Simulation summary

compound	space group	system	theory	result	experiment
TiSeS	P-3m1	temperature: 300	r2SCAN+rVV10	lattice thermal conductivity along c at 300 K by the Boltzmann equation in r2SCAN 1.93 W/(m K)	TiSeS (alloy, P-3m1): thermal conductivity 0.96 W/(m K) (300 K, less the electrons' part)
LaYO2Te	I4mm	temperature: 300, grain: 20	DFT (r2SCAN)	lattice thermal conductivity along c at 300 K by the Boltzmann equation in r2SCAN 2.45 W/(m K)	-
scandium tellurate	P4_2/mnm	temperature: 300	DFT (r2SCAN)	lattice thermal conductivity along c at 300 K by the Boltzmann equation in r2SCAN 19.06 W/(m K)	-
CsRb2InAs2	Ibam	temperature: 300	r2SCAN+rVV10	lattice thermal conductivity along c at 300 K by the Boltzmann equation in r2SCAN 0.64 W/(m K)	-
Si3(BO3)4	I-43d	temperature: 300	DFT (r2SCAN)	lattice thermal conductivity along c at 300 K by the Boltzmann equation in r2SCAN 1.34 W/(m K)	-
ZnAl2SnP4	I-4	temperature: 300	DFT (r2SCAN)	lattice thermal conductivity along c at 300 K by the Boltzmann equation in r2SCAN 29.44 W/(m K)	-
hafnium germanate	I4_1/amd	temperature: 300	DFT (r2SCAN)	lattice thermal conductivity along c at 300 K by the Boltzmann equation in r2SCAN 14.29 W/(m K); ratio of the lattice thermal conductivity to the linear expansion at 300 K in r2SCAN 4.68 MW/m	-
HgCd2ZnSb4	Pc	temperature: 300	DFT (r2SCAN)	lattice thermal conductivity along c at 300 K by the Boltzmann equation in r2SCAN 0.58 W/(m K)	-
LiTiPtIn	F-43m	temperature: 300	DFT (r2SCAN)	lattice thermal conductivity along c at 300 K by the Boltzmann equation in r2SCAN 7.58 W/(m K)	-
Ag3Cu3P2S8	P1	-	DFT (r2SCAN)	lattice thermal conductivity along c at 300 K by the Boltzmann equation in r2SCAN 0.63 W/(m K)	-
BaCu2GeTe4	P3_121	temperature: 300	r2SCAN+rVV10	lattice thermal conductivity along c at 300 K by the Boltzmann equation in r2SCAN 1.05 W/(m K)	-
ordered Ga0.2Al0.8P	Cmc2_1	temperature: 300, grain: 20	r2SCAN+rVV10	lattice thermal conductivity along c at 300 K by the Boltzmann equation in r2SCAN 45.08 W/(m K)	-
hexagonal molybdenum disilicide	-	temperature: 300	DFT (r2SCAN)	lattice thermal conductivity along c at 300 K by the Boltzmann equation in r2SCAN 24.91 W/(m K); rise in the lattice thermal conductivity in r2SCAN at 300 K with one isotope of each element 10.2 %	MoSi2 (C11b, I4/mmm): thermal conductivity 58.9 W/(m K)
K2Mg4SiAs2	I4/mmm	temperature: 300	DFT (r2SCAN)	lattice thermal conductivity along c at 300 K by the Boltzmann equation in r2SCAN 1.53 W/(m K)	-
Ga2Rh4O9	P-3c1	temperature: 300	DFT (r2SCAN)	lattice thermal conductivity along c at 300 K by the Boltzmann equation in r2SCAN 21.96 W/(m K)	-
Cs2PtSe16	P-4b2	temperature: 300	r2SCAN+rVV10	lattice thermal conductivity along c at 300 K by the Boltzmann equation in r2SCAN 0.23 W/(m K)	-